crystal  space group  system  theory  result  experiment
trigonal SrZr₂N₃  P-3m1, trigonal  -  DFT-r2SCAN  difference in %R between polarizations (λ = 633 nm) 18 points; mean interband contribution to Im ε between 800 and 2500 nm 9.2; volume-normalized absorption cross-section of a small spherical particle in water, averaged over λ = 700–1350 nm 27.7 μm² per μm³; volume-normalized absorption cross-section of a small spherical particle in water, averaged over λ = 400–700 nm 10.1 μm² per μm³  -
trigonal Nb₃PoBr₃Cl₄  P3m1, trigonal  -  r2SCAN+rVV10  shear modulus G 14 GPa; tensile modulus 36 GPa  -
trirutile Bi₂MgO₆  -  temperature: 300, grain: 50  Boltzmann equation in PET-MAD, on a structure that the potential relaxed and DFT didn't  wave-like tunneling fraction of κ_L at 300 K from the Boltzmann transport equation with a machine learning potential 1.83 %; τ_4ph⁻¹/τ_tot⁻¹ for heat-carrying phonons at T = 300 K (machine-learned potential, Boltzmann equation) 6.0 %; phonon mean free path at 50% cumulative lattice thermal conductivity at 300 K (BTE, machine-learning potential) 82.0 nm; 300 K lattice thermal conductivity (LTC) along a from the Peierls–Boltzmann equation using a machine-learned potential 13.66 W/m-K; MLIP-BTE κ_l ∥ b at 300 K 13.66 W/m-K; κ_ph ∥ c (300 K, BTE, ML potential) 12.24 W/m-K  -
orthorhombic ordered YGa₀.₅Al₂.₅  Amm2, orthorhombic  -  DFT-r2SCAN  formation energy -0.49 eV per atom  -
hexagonal InGaTeSe  P6₃mc, hexagonal  -  HSEsol  calculated band-gap energy 1.26 eV  -
tetragonal V₂FeB₂  P4/mbm, tetragonal  -  r2SCAN, harmonic  highest lattice vibrational frequency from the r2SCAN meta-GGA 793 cm⁻¹; r2SCAN frequency of the softest cell-doubling mode (imaginary shown as negative) 161 cm⁻¹; first phonon band gap edge ratio from r2SCAN (upper/lower, 1 when there is no gap) 1.41; volumetric lattice heat capacity C_V/V at 298 K from r2SCAN harmonic phonons 3.2 MJ/(m³·K)  -
rhombohedral SiBCP  R3m, rhombohedral  temperature: 300  Boltzmann equation in r2SCAN  κ_l,avg at T = 300 K (r²SCAN) 344.9 W/m-K; lowest principal lattice thermal conductivity at 300 K from the phonon Boltzmann equation with r2SCAN force constants 286.10 W/m-K; max/min LTC anisotropy at 300 K (DFT-r2SCAN + BTE) 1.31; ⟨Γ/ω⟩ (phonon BTE, r2SCAN, 300 K) 0.14 %; relative coherence contribution to the lattice thermal conductivity at 300 K (BTE, r2SCAN) 0.08 %  -
orthorhombic ScBO₃  Cmcm, orthorhombic  -  DFT-r2SCAN  compression modulus 153 GPa  ScBO3 (R-3c): bulk modulus 166 GPa (synchrotron powder XRD in a diamond anvil cell at room temperature)
monoclinic AgGa₂Si₂AsP₄  P2₁, monoclinic  -  DFT-r2SCAN  calculated density 4.13 g cm⁻³; E_hull (compound itself excluded from the hull) 4 meV/atom; E_coh 3.72 eV per atom  -
trigonal La₆Al₁₄Sn₂₀Sb₁₉  P-3m1, trigonal  -  DFT-r2SCAN  magnetic moment 0.00 μB/atom  -
rhombohedral Na₄Sn₂Sb₂IBr  R3m, rhombohedral  temperature: 600, bands: hse06, carriers: electrons, doping: 19  AMSET without the carriers' screening of phonons (r2SCAN's bands fitted to HSE06's, with spin-orbit coupling)  AMSET thermopower at n = 10¹⁹ cm⁻³ and T = 600 K -392 μV/K; (S²σ)_max (n-type, T = 600 K, AMSET) 25.7 μW/(cm K²); maximum n-type power factor along the best axis at 600 K (AMSET) 38.2 μW/(cm K²); thermoelectric power factor (PF) anisotropy ratio, best/worst axis, with electron doping optimised for the best axis (AMSET, T = 600 K) 26.5; peak n-type ZT at 600 K with an assumed lattice thermal conductivity 0.84  -
LiAlSi7As2  P63mc  -  DFT-r2SCAN  formation energy -0.19 eV per atom  -
cubic RbMnN₂  Fd-3m, cubic  -  DFT-r2SCAN  atomic volume 15.7 Å³/atom  -
orthorhombic Nb₃WTe₆Se₂  Imm2, orthorhombic  -  vdW-DF3-opt2  atomic volume 24.6 Å³/atom  -
orthorhombic Ag₂CdTiS₄  Pmn2₁, orthorhombic  (1 1 0) face  r2SCAN+rVV10  surface energy 0.39 J/m^2  -
Mo₂GaC MAX phase  P6₃/mmc, hexagonal  -  DFT-PBEsol  shear modulus G 106 GPa; tensile modulus 272 GPa  -
monoclinic YC  C2/m, monoclinic  -  linear response in r2SCAN  electron-phonon coupling constant 0.57  -
tetragonal LiAgPbSiS₄  I-4, tetragonal  -  HSE06+D3  magnetic moment 0.00 μB/atom  -
triclinic Tl₂Hg₄AlBr₃Cl₆  P1, triclinic  -  HSEsol, of the electrons alone, at long wavelengths  n_max − n_min 0.302; optical index n 1.913  -
trigonal KNa₃Li₄(O₂)₄  P-3m1, trigonal  -  DD-r2SCANH  DD-r2SCANH minimum direct gap minus fundamental gap 0.00 eV  -
rhombohedral CaNiAl₄Ge₂  R-3m, rhombohedral  spin-orbit: if heavy  DFT-r2SCAN  line resistivity at 8 nm linewidth and 300 K (square cross-section, r2SCAN with any spin-orbit coupling correction) 36.2 μΩ-cm  -
hexagonal Ni₃GaTe₂  P6₃/mmc, hexagonal  (0001) face, no spin  r2SCAN+rVV10  work function φ 4.42 eV  -
tetragonal ordered Hg₀.₇₅Zn₀.₂₅S  I-42m, tetragonal  temperature: 600, bands: hse06, carriers: electrons, doping: 19  r2SCAN's bands fitted to HSE06's (with spin-orbit coupling)  HSE06+SOC band gap of the bands used 1.03 eV  -
triclinic Sc₂(CH₂O₂N)(OCN)(OH)₃F  P1, triclinic  -  DFT-HSE06  static dielectric constant κ 7.1  -
orthorhombic Cd₅Si₂As₆  P2₁2₁2₁, orthorhombic  (0 0 1) face  r2SCAN+rVV10  surface energy 0.46 J/m^2  -
triclinic SiNOF₅  P1, triclinic  (1 0 0) face  r2SCAN+rVV10  surface energy 0.24 J/m^2  -
orthorhombic CsNbWTe₄  Pbcm, orthorhombic  temperature: 600, bands: hse06, carriers: holes, doping: 19  AMSET without the carriers' screening of phonons (r2SCAN's bands fitted to HSE06's, with spin-orbit coupling)  hole mobility at 600 K (AMSET) 26 cm²/(V s); hole drift mobility along the second-best axis at T = 600 K from AMSET 38 cm²/(V s); polar optical phonon (POP) fraction of intrinsic hole scattering at 600 K 95 %; polar optical phonon scattering rate of holes in the pure crystal at 600 K 113.4 per ps; hole mobility at p = 10¹⁹ cm⁻³ and 600 K (AMSET) 22 cm²/(V s); σ (p = 10¹⁹ cm⁻³, 600 K, AMSET) 35 S/cm  -
tetragonal Nb₂VO₃  P4/mmm, tetragonal  no spin  r2SCAN+U  formation energy -2.08 eV per atom  -
hexagonal SiO₂  P6₁22, hexagonal  -  DFT-r2SCAN  atomic volume 15.2 Å³/atom  SiO2 (P3221): volume 12.55 Å³/atom (diffraction)
Cu2ZnSnSeS3  P1  -  DFT-HSE06  atomic volume 21.0 Å³/atom  -
monoclinic InSbS₄  P2/m, monoclinic  -  r2SCAN+rVV10  calculated density 4.39 g cm⁻³; E_hull (compound itself excluded from the hull) 68 meV/atom; E_coh 3.33 eV per atom  -
BeCdAs4  F222  (110) surface  DFT-r2SCAN  surface energy 0.59 J/m^2  -